{"formula": "Fe4Ni3V", "sg": "Immm, orthorhombic", "xc": "DFT (r2SCAN)", "volume [Å³ per atom]": 11.6}
{"formula": "C10H16ClN3O3", "sg": "P-1, triclinic", "xc": "r2SCAN+rVV10", "volume [Å³ per atom]": 8.9}
{"formula": "Ca5V3O12", "sg": "Pnma", "xc": "r2SCAN+U", "volume [Å³ per atom]": 14.1}
{"formula": "C3H11N11O3", "sg": "P-1, triclinic", "experiment": "volume 9.64 Å³/atom (296 K, diffraction)", "xc": "r2SCAN+rVV10", "volume [Å³ per atom]": 8.9}
{"formula": "CoIr5", "sg": "Cmmm, orthorhombic", "xc": "DFT (r2SCAN)", "volume [Å³ per atom]": 13.8}
{"formula": "BiCl12Cs4Sb", "sg": "I4_1/amd, tetragonal", "xc": "r2SCAN+rVV10", "volume [Å³ per atom]": 31.0}
{"formula": "AlNiSc2", "sg": "P4/mmm, tetragonal", "xc": "DFT (r2SCAN)", "volume [Å³ per atom]": 17.5}
{"formula": "LaScYZn", "sg": "P4mm, tetragonal", "xc": "DFT (r2SCAN)", "volume [Å³ per atom]": 26.6}
{"formula": "Fe4PdPt", "sg": "F-43m, cubic", "xc": "DFT (r2SCAN)", "volume [Å³ per atom]": 13.0}
{"formula": "Rb2InMoF6", "sg": "Fm-3m", "xc": "r2SCAN+U", "volume [Å³ per atom]": 19.6}
{"formula": "AuTe2Y", "sg": "Cm, monoclinic", "xc": "r2SCAN+rVV10", "volume [Å³ per atom]": 29.9}
{"formula": "Hf3NbZn8", "sg": "P3m1, trigonal", "xc": "DFT (r2SCAN)", "volume [Å³ per atom]": 15.8}
{"formula": "F11Hg2Ta2", "sg": "C2/c, monoclinic", "xc": "DFT (r2SCAN)", "volume [Å³ per atom]": 16.8}
{"formula": "K2Tl2P2S6", "sg": "C2/m", "xc": "r2SCAN+rVV10", "volume [Å³ per atom]": 27.1}
{"formula": "InNi2Zn", "sg": "Fm-3m, cubic", "xc": "DFT (r2SCAN)", "volume [Å³ per atom]": 13.4}
{"formula": "AuPd3Sr4", "sg": "Pmm2, orthorhombic", "xc": "DFT (r2SCAN)", "volume [Å³ per atom]": 27.8}
{"formula": "Ga2IrMg6", "sg": "P-62m, hexagonal", "xc": "DFT (r2SCAN)", "volume [Å³ per atom]": 18.7}
{"formula": "RbAgMgS2", "sg": "Cmme", "xc": "r2SCAN+rVV10", "volume [Å³ per atom]": 25.3}
{"formula": "HfIrRhY", "sg": "F-43m, cubic", "xc": "DFT (r2SCAN)", "volume [Å³ per atom]": 18.5}
{"formula": "Co2IrSi", "sg": "F-43m, cubic", "xc": "DFT (r2SCAN)", "volume [Å³ per atom]": 11.9}
{"formula": "Cl2Cs2I4Ta", "sg": "C2/m, monoclinic", "xc": "r2SCAN+rVV10", "volume [Å³ per atom]": 38.7}
{"formula": "yttrium(III) sulfide (Y2S3)", "sg": "R-3c, rhombohedral", "experiment": "Y2S3 (P21/m): volume 23.57 Å³/atom (293 K, diffraction)", "xc": "r2SCAN+rVV10", "volume [Å³ per atom]": 25.2}
{"formula": "AlCa2", "sg": "Pnma, orthorhombic", "xc": "DFT (r2SCAN)", "volume [Å³ per atom]": 30.6}
{"formula": "ordered Cs0.75K0.25Te", "sg": "Immm, orthorhombic", "xc": "r2SCAN+rVV10", "volume [Å³ per atom]": 50.9}
{"formula": "Cu3O2Se2Sr2", "sg": "I4/mmm, tetragonal", "xc": "DFT (r2SCAN)", "volume [Å³ per atom]": 16.7}
{"formula": "Mn2Co4GaGe", "sg": "R-3m", "xc": "DFT (r2SCAN)", "volume [Å³ per atom]": 11.4}
{"formula": "ClH2STl", "sg": "Pmma, orthorhombic", "xc": "r2SCAN+rVV10", "volume [Å³ per atom]": 22.9}
{"formula": "ordered ZrTe0.5Se1.5", "sg": "C2/m, monoclinic", "xc": "r2SCAN+rVV10", "volume [Å³ per atom]": 27.2}
{"formula": "CuScSn", "sg": "P-62m, hexagonal", "xc": "DFT (r2SCAN)", "volume [Å³ per atom]": 18.9}
{"formula": "AsBe2H2Na", "sg": "P2_1/m, monoclinic", "xc": "DFT (r2SCAN)", "volume [Å³ per atom]": 13.7}
{"formula": "MnNi4Zn", "sg": "P-1", "xc": "DFT (r2SCAN)", "volume [Å³ per atom]": 11.4}
{"formula": "K8SnP4", "sg": "Fd-3m", "xc": "r2SCAN+rVV10", "volume [Å³ per atom]": 32.7}